Simulation summary

[r2SCAN+D3(BJ)] monoclinic Sb2As2Te3 (Pm), at 6 GPa: cell volume per atom = 25.8 Å3/atom
[MACE-MPA-0 (machine-learned potential)] tetragonal TaTi3 (I4/mmm) (remark: doubtful: it relaxed to a cell whose proportions differ from the given one's by over 8%): cell volume per atom = 17.4 Å3/atom
[TM] MgHgGe2P4 (I-4), +2.4% uniaxial strain along [001]: cell volume per atom = 22.0 Å3/atom
[OFR2] tetragonal CaInAlSe4 (I-4), +1% biaxial strain in the (100) plane: cell volume per atom = 28.2 Å3/atom
[r2SCAN] tetragonal Ba3In2O6 (I4/mmm), -0.75% uniaxial strain along [100]: cell volume per atom = 17.4 Å3/atom; vs measured: unstrained Ba3In2O6 (I4/mmm): volume = 17.29 Å³/atom (diffraction)
[PBEsol] hexagonal ZrCrN2 (P-6): cell volume per atom = 10.5 Å3/atom
[r2SCAN] orthorhombic Cs2AuAs (Cmcm): cell volume per atom = 37.1 Å3/atom
[PBEsol] orthorhombic Ba2AgAuIn (Imm2), +1.2% uniaxial strain along [010]: cell volume per atom = 29.8 Å3/atom
[r2SCAN+D3(BJ)] tetragonal Li10SiP2Se12 (P42mc), +1% uniaxial strain along [100]: cell volume per atom = 21.7 Å3/atom
[r2SCAN] orthorhombic Ir3Rh3Pt2Al8 (Fmm2), Fmm2 order with 57% unlike pairs: cell volume per atom = 13.6 Å3/atom
[PBEsol] trigonal MgZn5Se2Te4 (P3m1): cell volume per atom = 26.8 Å3/atom
[PET-OMat-S (machine-learned potential)] monoclinic PdPtB (P2/m), +0.75% biaxial strain in the (001) plane: cell volume per atom = 13.2 Å3/atom
[HSE06] orthorhombic CoPdZrSi2 (F222): cell volume per atom = 14.4 Å3/atom
[PBEsol] monoclinic Ag2Sn2SiGeSe8 (C2), -3% biaxial strain in the (010) plane: cell volume per atom = 27.5 Å3/atom
[LDA] monoclinic Sn5TeSe4 (C2/m), at 3 GPa: cell volume per atom = 26.0 Å3/atom
[r2SCAN] B8 beryllium telluride: cell volume per atom = 19.4 Å3/atom